Computed values

compound	space group	method	remark	result	observed
La₃SbN₂	Pmmn	HSE06	-	computed direct band gap 0.22 eV; bandgap calculated with spin–orbit coupling (SOC) 0.24 eV; computed SOC-corrected minimum direct gap 0.24 eV	-
ordered Cs₀.₅Rb₀.₅Li₂As	Pmm2	HSE06	-	computed direct band gap 1.30 eV; bandgap calculated with spin–orbit coupling (SOC) 1.29 eV	-
Ce₃ThO₈	Pm3̄m	HSE06	-	computed direct band gap 3.37 eV; bandgap calculated with spin–orbit coupling (SOC) 3.11 eV; computed SOC-corrected minimum direct gap 3.26 eV	-
Rb₂UOCl₅	I4mm	HSE06	-	computed direct band gap 3.69 eV	-
K₃Sc₂MoO₆	C2/m	HSE06	-	computed direct band gap 2.93 eV	-
Na2CoP2O7	P42/mnm	HSE06	-	computed direct band gap 5.27 eV	-
AgV₄S₈	C2/m	HSE06	-	computed direct band gap 0.05 eV	-
Cs₃VCl₆	P2₁/c	HSE06	-	computed direct band gap 3.15 eV	-
Rb₂MgBe₂Se₄	C2/m	HSE06	-	computed direct band gap 3.53 eV; bandgap calculated with spin–orbit coupling (SOC) 3.53 eV	-
La₂AlCrS₆	P2₁/c	HSE06	-	computed direct band gap 1.73 eV	-
cubic thorium dioxide	-	HSE06	-	computed direct band gap 6.21 eV; bandgap calculated with spin–orbit coupling (SOC) 6.10 eV; computed SOC-corrected minimum direct gap 6.18 eV	band gap 6.0 eV (fluorite), band gap 5.5 eV (approximate)
pyrite-type ruthenium disulfide	Pa3̄	HSE06	-	computed direct band gap 2.12 eV; bandgap calculated with spin–orbit coupling (SOC) 1.72 eV	smallest direct gap 1.85 eV, band gap 1.4 eV
SmYO2Br2	P4mm	HSE06	4f levels left out	computed direct band gap 5.56 eV	-
GaIrS3	P21/m	HSE06	-	computed direct band gap 2.22 eV; bandgap calculated with spin–orbit coupling (SOC) 1.92 eV; computed SOC-corrected minimum direct gap 2.25 eV	-
AcCoH₆	R3̄m	r2SCAN	-	computed direct band gap 2.30 eV; bandgap calculated with spin–orbit coupling (SOC) 2.19 eV	-
C₂₄H₃₈N₆O₄P₂PdS₄	P1̄	HSE06	-	computed direct band gap 3.25 eV; bandgap calculated with spin–orbit coupling (SOC) 3.24 eV	-
RbLuCuS₃	Cmcm	HSE06	-	computed direct band gap 0.84 eV	-
Ba₂AgWO₆	C2/m	HSE06	-	computed direct band gap 1.92 eV; bandgap calculated with spin–orbit coupling (SOC) 1.86 eV	-
ZnCrF₅	P2₁/c	r2SCAN+U	-	computed direct band gap 3.18 eV	-
Ra(BF₄)Cl	Pmn2₁	HSE06	-	computed direct band gap 7.05 eV; bandgap calculated with spin–orbit coupling (SOC) 7.02 eV; computed SOC-corrected minimum direct gap 7.02 eV	-
Tl₂TiI₂Cl₄	I4/mmm	r2SCAN+rVV10	-	computed direct band gap 1.35 eV; bandgap calculated with spin–orbit coupling (SOC) 1.19 eV	-
YPuO₅	C2/c	r2SCAN+U	-	computed direct band gap 1.93 eV; bandgap calculated with spin–orbit coupling (SOC) 1.49 eV	-
YCoB₂	Pnma	HSE06	-	computed direct band gap 0.90 eV	-
K₃Na₂TeO₆	C2/m	HSE06	-	computed direct band gap 0.72 eV	-